Simulation summary

1. ordered Ta₀.₅Nb₀.₅N in Pmm2: HSE06 (remark: without LO-TO splitting) top zone-centre optical mode 609 1/cm
2. LaAgO3 in R-3c: r2SCAN density of states within about 0.2 eV of the Fermi energy 0.177 states/eV per atom
3. Au₂LaCaAs₂ in P3̄m1: PBEsol density of states within about 0.2 eV of the Fermi energy 0.415 states/eV per atom, Voigt–Reuss–Hill shear modulus 31.61 GPa, Young's modulus (Voigt–Reuss–Hill average) 83.24 GPa, elastic tensor component C11 150.7 GPa, elastic tensor component C12 73.88 GPa, elastic tensor component C13 52.16 GPa
4. potassium hexaiodotellurate(IV) in Fm3̄m: AM05 (remark: doubtful) directional harmonic mean hole mass ⟨1/m_h*⟩⁻¹ 0.832 m_e
5. Au₅Pt in Cmmm, -3.6% (100) biaxial strain, out-of-plane dimension fixed: EAM (force field) frequency of the lowest Γ-point optical mode (negative values denote imaginary frequencies) 79.65 1/cm
6. WIrO₅ in Amm2: optB88-vdW (remark: doubtful: it includes the strain energy of another functional's geometry) formation energy per atom -1.36 eV per atom
7. AuHgPd₂Sc₂ in Amm2: PET-MAD-S 1.6 (machine-learned potential) Voigt–Reuss–Hill shear modulus 38.81 GPa, Young's modulus (Voigt–Reuss–Hill average) 103.7 GPa, Poisson's ratio from the Hill-averaged bulk and shear moduli 0.336, polycrystalline longitudinal sound velocity 3.825 km/s, shear sound speed (polycrystalline) 1.900 km/s, elastic Debye temperature θ_D 242.1 K
8. FeLaGe₃ in I4mm: HSE06 cell volume per atom 18.5 Å3/atom [measured: volume = 19.01 Å³/atom (295 K, diffraction)]